r2SCAN+rVV10 gives Gd2NBr2 (P-3m1) (remark: the magnetic order is undecided) a highest magnetic moment on any atom of 7.03 μB, a μ_0M_s of 0.00 T, an absolute value of the spin polarization at EF of 0.00 % and an energy of the lowest non-ferromagnetic order relative to the ferromagnetic state of -3 meV per magnetic atom.

DFT-r2SCAN predicts that cubic ScPt2Sn (#225) has an average volume per atom of 17.7 Å3/atom. Measurements on it find a volume of 17.28 Å³/atom (diffraction).

DFT-r2SCAN predicts that tetragonal Ti2MoAu (#123) has an average volume per atom of 16.2 Å3/atom.

DFT-r2SCAN predicts that eta-Mo4Co2C has a calculated electronic band gap of 0.00 eV.

r2SCANh gives perovskite HoCrO3 (remark: 4f levels left out) a calculated electronic band gap of 3.91 eV. Experimentally, it has a band gap of 3.26 eV (orthorhombic GdFeO3-type perovskite, powder, 300 K, UV-Vis-NIR absorption).

r2SCAN+rVV10 predicts that rhombohedral La2I2Br(0001) surface (#166) has a γ_surf of 0.11 J m⁻².

DFT-r2SCAN predicts that orthorhombic Sc10Ga3Sb3 (#38) has a net magnetization of 0.00 μ_B/atom.

HSE06 with spin-orbit coupling gives BaInBi (Pnma) a calculated electronic band gap of 0.00 eV.

the study of a defect (r2SCAN, against HSE06's band edges) gives interstitial Ag in Mg3BN3 (P4/mmm) a formation energy of the defect with the Fermi level at mid-gap, under growth conditions that favour it of 5.11 eV and an interstitial formation energy at mid-gap (elemental reference) of 5.11 eV.

DFT-r2SCAN predicts that RbCdAuS2 (Pcca) has a compression modulus of 22 GPa.

DFT-r2SCAN predicts that trigonal Li5Cu2Si2(0001) surface (#164) has an Ead (intact H2O, r2SCAN) of -0.56 eV.

DFT-r2SCAN predicts that tetragonal CdGa2GeN4(102) surface (#121) has an ionisation energy of 5.53 eV.